When Ge1 O6 Si2 [Cc, monoclinic] is calculated with GGA-PBEsol, the mean electronic dielectric constant ε∞ is 2.673 and the directionally averaged long-wavelength refractive index is 1.635.
We ran GGA-PBEsol on NaSe [Cmce] (remark: doubtful) and found that its mean electronic dielectric constant ε∞ is 7.145 and its directionally averaged long-wavelength refractive index is 2.673.
We ran r²SCAN+D3(BJ)-ATM on K2 Li2 Te4 Ti1 [C222, orthorhombic] (remark: doubtful) and found that its mean electronic dielectric constant ε∞ is 5.105 and its directionally averaged long-wavelength refractive index is 2.259.
We ran GGA-PBEsol on NaCd2GaS4 [I-42m] and found that its mean electronic dielectric constant ε∞ is 5.442, its directionally averaged long-wavelength refractive index is 2.333 and its linear birefringence (e-ray index minus o-ray index) is -0.009.
Experimentally, ZnTe (F-43m) has an electronic permittivity of 7.28 and a refractive index of 3.06 (zincblende, single crystal, at 589 nm, 298 K). When ZnTe [F-43m] is calculated with r²SCAN, the mean electronic dielectric constant ε∞ is 7.850, the directionally averaged long-wavelength refractive index is 2.802 and the linear birefringence (e-ray index minus o-ray index) is 0.000.
We ran GGA-PBEsol on RbSnP [P3m1] (remark: doubtful) and found that its mean electronic dielectric constant ε∞ is 9.502 and its directionally averaged long-wavelength refractive index is 3.083.
When MgTiO3 (geikielite (hexagonal), R-3) is measured, the refractive index is 2.19 (mean index). When cubic perovskite magnesium titanate is calculated with r²SCAN, the mean electronic dielectric constant ε∞ is 5.560, the directionally averaged long-wavelength refractive index is 2.358 and the linear birefringence (e-ray index minus o-ray index) is 0.000.
When Ba2 Ge1 O6 Si1 [P2_1, monoclinic] is calculated with r²SCAN, the mean electronic dielectric constant ε∞ is 2.955 and the directionally averaged long-wavelength refractive index is 1.719.
We ran r²SCAN+D3(BJ) on vacancy-ordered double perovskite cesium hexachlorotitanate and found that its mean electronic dielectric constant ε∞ is 3.121, its directionally averaged long-wavelength refractive index is 1.766 and its linear birefringence (e-ray index minus o-ray index) is 0.000.
When Ag2 Cl6 Pb1 Sn1 [R3, rhombohedral] is calculated with DFT-LDA (remark: doubtful), the mean electronic dielectric constant ε∞ is 4.521, the directionally averaged long-wavelength refractive index is 2.126 and the linear birefringence (e-ray index minus o-ray index) is -0.067.
When Cu2InBSe4 [I-4] is calculated with GGA-PBEsol (remark: doubtful), the mean electronic dielectric constant ε∞ is 11.56 and the directionally averaged long-wavelength refractive index is 3.400.
We ran GGA-PBEsol on double perovskite Ba2LuSbO6 and found that its mean electronic dielectric constant ε∞ is 4.433, its directionally averaged long-wavelength refractive index is 2.105, its linear birefringence (e-ray index minus o-ray index) is 0.000 and its wavenumber of the lowest-lying optical phonon at the Brillouin zone centre (negative if imaginary) is -32.77 cm^-1.